GGA-PBEsol gives baghdadite (Ca3ZrSi2O9) (remark: of the electrons alone, at long wavelengths) a refr. index of 1.83 and a birefringence magnitude of 0.0285. In experiments on Ca3ZrSi2O9 (P21/c), the refractive index is 1.67 (baghdadite, at 589 nm, greatest principal value).
BLYP predicts that Gd-211 (BaGd2CuO5) has a Gd spin moment of 6.81 Bohr magnetons and a Cu spin moment of 0.53 Bohr magnetons.
B3LYP predicts that orthorhombic KClO4 has a heat of formation of -0.6 eV per atom. Experiment gives it a formation enthalpy of -432.75 kJ/mol (298 K).
r2SCANh gives EuRu4Sb12 [#204] a heat of formation of -0.4 eV per atom.
B3LYP predicts that K2CrO4 [Pnma] (remark: of the electrons alone, at long wavelengths) has a refr. index of 1.59 and a birefringence magnitude of 0.00892. Measurements on it find a refractive index of 1.7261 (tarapacaite, at 589 nm).
PBE0 gives EuGa2Se4 [#70] a theoretical band gap of 3.0 eV.
r2SCAN+D4 predicts that MnAl2O4 spinel has a theoretical minimum direct band gap of 3.23 eV.
LDA gives Ag2GeS3 [Cmc21] a mean atomic volume of 21 Å³ per atom. Experiment gives it a volume of 22.06 Å³/atom (diffraction).
LC-ωPBE predicts that Cs3Sb2I9 [P-3m1] (on the r2SCAN+rVV10 structure) has a theoretical minimum direct band gap of 5.59 eV.
HSE predicts that MnWO4 [#13] (structure from r2SCAN relaxation) (remark: on the structure from r²SCAN, of the electrons alone, at long wavelengths) has a refr. index of 2.21 and a birefringence magnitude of 0.157. Measurements on MnWO4 (P2/c) find a refractive index of 2.22 (huebnerite, at 589 nm) and a size of the birefringence of 0.13 (hübnerite, single crystal, at 589 nm).
HSE predicts that orthorhombic CuGeO3 [Pmma] (on the r2SCAN structure) (remark: on the structure from r²SCAN, of the electrons alone, at long wavelengths) has a refr. index of 1.84 and a birefringence magnitude of 0.166.
BLYP gives MgBr2 [#164] (remark: it relaxed far from the starting structure) a mean atomic volume of 50 Å³ per atom.
rVV10 gives Cs2HgSn3S8 [P212121] a mean atomic volume of 30 Å³ per atom. In experiments on Cs2HgSn3S8 (P212121), the volume is 30.25 Å³/atom (293 K, diffraction).
r²SCAN predicts that spinel ZnFe2O4 [Fd-3m] has a cohesive energy (Ec) of 4.81 eV per atom.
GGA-PBEsol gives K4Nb2S11 [Pca21] a mean atomic volume of 26 Å³ per atom. Experiment gives it a volume of 25.87 Å³/atom (293 K, diffraction).
HISS gives layered LiCoO2 [R-3m] (on the r2SCAN+U structure) a theoretical band gap of 5.4 eV.
HSE predicts that pyrophanite (MnTiO3) [R-3] has a Mn spin moment of 4.17 Bohr magnetons. When MnTiO3 (R-3) is measured, the ordered moment is 4.55 μB (trigonal, for Mn, 4.2 K).
r2SCAN with independent particles and G0W0's gap, where absorption reaches 1 per μm predicts that ZnSe (structure from r2SCAN relaxation) has a theoretical optical gap E_opt of 2.78 eV. When it is measured, the band gap is 2.7 eV (bulk).
r2SCAN+rVV10 predicts that θ-CuAl2 [#140] has a cohesive energy (Ec) of 4.03 eV per atom.
HSEsol gives La2ZrS5 [Pnma] a theoretical minimum direct band gap of 1.76 eV.
RPBE predicts that Bi3(TeO6)(BO3) [#173] has a unit-cell parameter a of 9.096 angstrom and a c-axis lattice parameter of 6.008 angstrom. In the lab, it shows a = 8.751, c = 5.898 Å (293 K, diffraction).
MS2 predicts that V5Ge3 [#140] has a mean atomic volume of 14 Å³ per atom. When V5Ge3 (P63/mcm) is measured, the volume is 14.23 Å³/atom (diffraction).
RPBE gives sodalite-type Ca4Al6WO16 [#217] a mean atomic volume of 16 Å³ per atom. In the lab, it shows a volume of 14.85 Å³/atom (diffraction).
RPBE predicts that NaLuS2 [#166] has a mean atomic volume of 23 Å³ per atom. In the lab, NaLuS2 (R-3m) shows a volume of 21.49 Å³/atom (293 K, diffraction).
SCAN predicts that Be [#194] has a unit-cell parameter a of 2.269 angstrom and a c-axis lattice parameter of 3.554 angstrom. In experiments on Be (P63/mmc), a = 2.285, c = 3.583 Å (hcp).
B3LYP predicts that B1 BaSe (remark: of the electrons alone, at long wavelengths) has a refr. index of 2.12 and a birefringence magnitude of 0.000. In experiments on it, the refractive index is 2.23 (at 675 nm).
GGA-PBE predicts that ErAu2 [#139] has a unit-cell parameter a of 3.717 angstrom and a c-axis lattice parameter of 9.010 angstrom. In experiments on ErAu2 (I4/mmm), a = 3.665, c = 8.932 Å (CaC2 type).
RPBE predicts that CrCl2 [Pnnm] (remark: it relaxed far from the starting structure) has a Cr spin moment of 3.35 Bohr magnetons. When it is measured, the ordered moment is 3.86 μB (distorted rutile, for Cr).
PBE+D3 gives chalcopyrite-type ZnSnSb2 a heat of formation of 0.0 eV per atom.
r²SCAN gives PrRu4P12 [Im-3] (remark: 4f moments left out) a magnetization M of 0.0 Bohr magnetons per atom.
r2SCAN0 predicts that C11b WSi2 has a rigidity modulus μ of the isotropic aggregate of 230 GPa, an E (polycrystalline average) of 530 GPa, a polycrystalline Poisson's ratio ν of 0.153, a single-crystal elastic constant C11 of 498 GPa, a single-crystal elastic constant C12 of 126 GPa and a single-crystal elastic constant C13 of 103 GPa. When it is measured, the shear modulus is 204 GPa, the Young's modulus is 468 GPa, the Poisson's ratio is 0.14, the C11 is 442.8 GPa, the C12 is 121.7 GPa and the C13 is 81 GPa.
r2SCAN+rVV10 predicts that YAuGe [#186] has a unit-cell parameter a of 4.412 angstrom and a c-axis lattice parameter of 7.349 angstrom. Measurements on it find a = 4.41, c = 7.309 Å (diffraction).